Computed values

Within DFT-PBEsol, Cs₂Rb₂OAt₂ (space group I4/mmm, No. 139) is found to have a mean atomic volume of 43.5 Å3/atom. Within DFT-r2SCAN, CsPdO₆I (space group P312, No. 149) is found to have a mean atomic volume of 17.6 Å3/atom. Within DFT-r2SCAN, CdZn₃Se₂Te₂ (space group Pm, No. 6) (-1.2% equibiaxial strain in (010)) is found to have a mean atomic volume of 26.7 Å3/atom. Within MACE-MPA-0 (machine-learned potential), SrGdAu₂Ga₂ (space group P3̄m1, No. 164) is found to have a mean atomic volume of 23.8 Å3/atom. Within DFT-HSE06, Mg6SeTe5 (space group R3) (+1% biaxial strain in the (10-10) plane) is found to have a mean atomic volume of 32.7 Å3/atom. Ru₄C₂SSe (space group P6̄m2, No. 187) was studied in DFT-HSE06, where its mean atomic volume equals 12.5 Å3/atom. Zn2Sn2PAs3 (space group C2) was studied in r2SCANh, where its mean atomic volume equals 24.5 Å3/atom. MoPt₂Co (space group P4/mmm, No. 123) was studied in EAM (force field), where its mean atomic volume equals 14.3 Å3/atom. La₂CdO₂ (space group I4/mmm, No. 139) was studied in DFT-HSE06, where its mean atomic volume equals 23.0 Å3/atom. Within DFT-r2SCAN, TiNbMoZn (space group P4mm) (-3% uniaxial strain along [001]) is found to have a mean atomic volume of 15.8 Å3/atom. Within DFT (LDA), KBiTi₂O₆ (space group P4mm, No. 99) is found to have a mean atomic volume of 11.9 Å3/atom. LaYO2Te (space group I4mm) was studied in DFT-HSE06, where its mean atomic volume equals 20.6 Å3/atom. Within DFT-r2SCAN, Ti₂Pt₂GeSi (space group R3m, No. 160) is found to have a mean atomic volume of 17.2 Å3/atom. Within DFT-r2SCAN, ZrZnIn₂ (space group P4/mmm, No. 123) is found to have a mean atomic volume of 20.0 Å3/atom. Within MS1, LuTiAl₆ (space group P6̄m2, No. 187) is found to have a mean atomic volume of 17.1 Å3/atom. LiIrBi₂O₆ (space group R3, No. 146) was studied in DFT-r2SCAN, where its mean atomic volume equals 12.6 Å3/atom. Within PET-OMat-S (machine-learned potential), Ir₂RhNi (space group I4̄m2, No. 119) is found to have a mean atomic volume of 13.5 Å3/atom. Within DFT-r2SCAN, BeCdZn₂S₄ (space group Cm, No. 8) is found to have a mean atomic volume of 19.5 Å3/atom. TiV2Ga3 (space group Cmmm) (-2.4% uniaxial strain along [010]) was studied in r2SCAN+SOC, where its mean atomic volume equals 14.2 Å3/atom. Experiment gives SrC2 (I4/mmm) a volume of 19.09 Å³/atom (diffraction). SrC₂ (space group P4₂/mnm, No. 136) was studied in vdW-DF-cx, where its mean atomic volume equals 20.3 Å3/atom. Within PET-OMat-S (machine-learned potential), TaGeAs (space group I4mm) is found to have a mean atomic volume of 16.7 Å3/atom. Within DFT-r2SCAN, InBiO₂ (space group R3̄m, No. 166) is found to have a mean atomic volume of 16.8 Å3/atom. Within HSEsol, Ga4N3As (space group Pmm2) is found to have a mean atomic volume of 13.3 Å3/atom. Within DFT (LDA), TiSi (space group Cmcm) is found to have a mean atomic volume of 14.1 Å3/atom. Ga₂AlP₂As (space group I4̄m2, No. 119) (-2.25% equibiaxial strain in (001)) was studied in DFT (LDA), where its mean atomic volume equals 20.3 Å3/atom. Measurements on unstrained Si3N4 (P63/m) find a volume of 10.40 Å³/atom (295 K, diffraction). Within DFT-PBEsol, γ-Si₃N₄ (+2% equibiaxial strain in (111)) is found to have a mean atomic volume of 8.6 Å3/atom. Within SevenNet-l3i5 (machine-learned potential), VFeCoGa (space group F4̄3m, No. 216) is found to have a mean atomic volume of 11.8 Å3/atom. Within PET-MAD-S 1.6 (machine-learned potential), K2AgRhF6 (space group Fm-3m) is found to have a mean atomic volume of 16.0 Å3/atom. Within HISS, FeRuIr₆ (space group Cmmm, No. 65) (remark: not the ground state; doubtful) is found to have a mean atomic volume of 13.7 Å3/atom. TaVCu₆Zn₄ (space group I4/mmm, No. 139) was studied in DFT-r2SCAN, where its mean atomic volume equals 12.8 Å3/atom. Ba2AuN (space group R-3m) was studied in DFT-HSE06, where its mean atomic volume equals 28.6 Å3/atom. CdBe₃S₃Se (space group Pmm2, No. 25) was studied in DFT (LDA), where its mean atomic volume equals 16.6 Å3/atom.